Calculated properties

Al$_2$InP$_2$As in Imm2 by DFT (PBEsol) => hole mass (harmonic mean over directions) 0.247 m_e
TaCoGe in P4/nmm, on the lattice of TaPdGe by DFT (PBE) => mean distance to the nearest neighbour 2.666 Å, mean distance from the Co site to its 9 nearest neighbours 2.753 Å
Hg$_4$S$_2$SeTe in P3m1 by DFT (PBE) => volume 30.3 Å³/atom
PbGe$_9$ in Imm2 by GFN1-xTB (tight binding) => density of states within about 0.2 eV of the Fermi level 0.046 states/eV per atom, shear modulus (Hill average) 29.06 GPa, Young's modulus (Hill average) 75.83 GPa, Poisson's ratio (Hill average) 0.305, longitudinal speed of sound in a polycrystal 4.316 km/s, transverse speed of sound in a polycrystal 2.287 km/s
tetragonal InLiO$_2$, at 5 GPa by DFT (PBEsol) => static permittivity 18.7
RuNbO$_4$ in Cmmm by DFT (PBEsol) => volume 11.0 Å³/atom
CuGaO2 in R3m, +0.75% uniaxial strain along [11-20] by DFT (PBEsol) => calculated band gap 0.00 eV; vs experimental value: unstrained CuGaO2 (phase not stated): optical gap = 3.6 eV (direct absorption edge, at F and L points)
CaCuP in P63/mmc by r2SCAN meta-GGA => lattice constant a 4.011 Å, lattice constant c 7.892 Å, density 4.066 g/cm³, mean distance to the nearest neighbour 2.558 Å, shortest distance from Ca to its first shell of neighbours 3.042 Å, longest distance from Ca to its first shell of neighbours 3.042 Å; vs experimental value: a = 4.056, c = 7.805 Å (powder XRD)
HfMoN2 in P-6 by MACE-MPA-0 (machine-learned potential) => volume 11.9 Å³/atom
MnFe2Ni3 in P4/mmm, -0.8% biaxial strain in the (001) plane by DFT-LDA => lattice constant a 2.373 Å, lattice constant c 10.74 Å, density 9.407 g/cm³, mean distance to the nearest neighbour 2.373 Å, shortest distance from Fe to its first shell of neighbours 2.373 Å, longest distance from Fe to its first shell of neighbours 2.473 Å
ReCr$_6$Ca$_4$O$_{16}$ in C2 by PBE+U => energy of formation -2.40 eV/atom
Bi$_2$Se$_3$ in Immm by PBE+D3(BJ) => volume 27.1 Å³/atom; vs experimental value: Bi2Se3 (R-3m): volume = 28.38 Å³/atom (diffraction)
HgZn$_2$S$_2$Te in P3m1 by PET-OMAD-S (machine-learned potential) => elastic constant C44 16.30 GPa, Poisson's ratio (Hill average) 0.350, longitudinal speed of sound in a polycrystal 3.609 km/s, transverse speed of sound in a polycrystal 1.732 km/s, elastic Debye temperature 202.1 K
YPb2NbO6 in Amm2, on the lattice of LaPb2NbO6 by DFT (PBEsol) => mean distance to the nearest neighbour 2.065 Å, mean distance from the Y site to its 6 nearest neighbours 2.339 Å
Sn$_4$CuAu$_2$Co in P2/m, +0.75% uniaxial strain along [001] by r2SCAN meta-GGA => longest distance from Co to its first shell of neighbours 2.647 Å, mean transverse strain -0.214 %
SiGe in Cm by DFT (PBE) => lattice constant a 14.29 Å, lattice constant b 3.981 Å, lattice constant c 6.520 Å, density 3.638 g/cm³, mean distance to the nearest neighbour 2.404 Å, β of the conventional cell 97.28 °